Computed values

At the OFR2 level, rhombohedral Hf<sub>2</sub>GaN (No. 160) (at 2.5 gigapascals) shows a volume of 14.9 Å³/atom.
At the MACE-MPA-0 (machine-learned potential) level, orthorhombic Hf<sub>2</sub>NbRh<sub>6</sub>Zn<sub>3</sub> (No. 71) (ε_[010] = -0.75%, uniaxial) shows a volume of 15.2 Å³/atom.
According to r²SCAN, tetragonal ScTi<sub>2</sub>InC (No. 123) has a volume of 16.2 Å³/atom.
According to PET-OMAD-S (machine-learned potential), CrB-type YGe (Cmcm) has a volume of 22.0 Å³/atom.
According to PET-MAD-S 1.6 (machine-learned potential), cubic LaAu<sub>4</sub>Pd (No. 216) has a volume of 20.0 Å³/atom.
According to WC, BaTe (Pm-3m) (at 1.5 GPa) has a volume of 35.0 Å³/atom. Experimentally, BaTe (Fm-3m) at ambient pressure has a volume of 42.62 Å³/atom (diffraction).
According to r²SCAN, MnP-type PtGe (No. 62) ((100) in-plane biaxial strain of +1.5%) has a volume of 16.7 Å³/atom. When unstrained PtGe (Pnma) is measured, the volume is 16.14 Å³/atom (diffraction).
According to HISS, Fe2GaV (Fm-3m) has a volume of 11.1 Å³/atom.
At the PBEsol level, rhombohedral ordered NaSn<sub>0.5</sub>Ge<sub>0.5</sub>Cl<sub>3</sub> (No. 146) shows a volume of 27.6 Å³/atom.
At the HSE06+D3(BJ) level, Sn3S2Se2Te2 (P3m1) shows a volume of 25.3 Å³/atom.
At the PBEsol level, rhombohedral ordered Cd<sub>0.4</sub>Hg<sub>0.4</sub>Zn<sub>0.2</sub>S (No. 160) ((0001) in-plane biaxial strain of +0.75%) shows a volume of 24.0 Å³/atom.
At the HSE06 level, tetragonal MnCoAl<sub>4</sub> (No. 123) shows a volume of 12.9 Å³/atom.
At the HSE06 level, PbPtO4 (I4_1md, #109) shows a volume of 12.2 Å³/atom.
At the r²SCAN+D4 level, trigonal In<sub>6</sub>As<sub>5</sub>N (No. 157) ((10-10) in-plane biaxial strain of -0.5%) shows a volume of 25.4 Å³/atom.
At the r²SCAN+rVV10 level, tetragonal CaZr<sub>2</sub>Ru<sub>2</sub> (No. 139) shows a volume of 21.8 Å³/atom.
According to r²SCAN+rVV10, SiSe (Cmc21) has a volume of 24.4 Å³/atom.